Calculated properties

DFT (r2SCAN) gives orthorhombic Zr2TaC3 (space group #71) a formation energy per atom of -0.93 eV/atom.

DFT (r2SCAN) predicts that rhombohedral Li2ThPt2 (space group #166) has a formation energy per atom of -0.90 eV/atom.

DFT (r2SCAN) gives rhombohedral Nb3Mo3Ge2 (space group #155) a formation energy per atom of -0.33 eV/atom.

DFT (r2SCAN) predicts that tetragonal Mn3Pd5 (space group #123) has a formation energy per atom of -0.46 eV/atom.

hybrid DFT (HSE06) predicts that orthorhombic Bi2WO6 (space group #41) has a formation energy per atom of -1.65 eV/atom. In experiments on Bi2WO6 (Pca21), the formation enthalpy is -1441 kJ/mol (oxide-melt solution calorimetry).

r2SCANh predicts that cubic Zn2Ge3O8 (space group #212) has a formation energy per atom of -1.80 eV/atom.

r2SCAN+rVV10 gives HgZn2Se3 (space group Cc) a formation energy per atom of -0.62 eV/atom.

DFT (r2SCAN) predicts that EuCuTeF (space group P4/nmm) has a formation energy per atom of -2.06 eV/atom.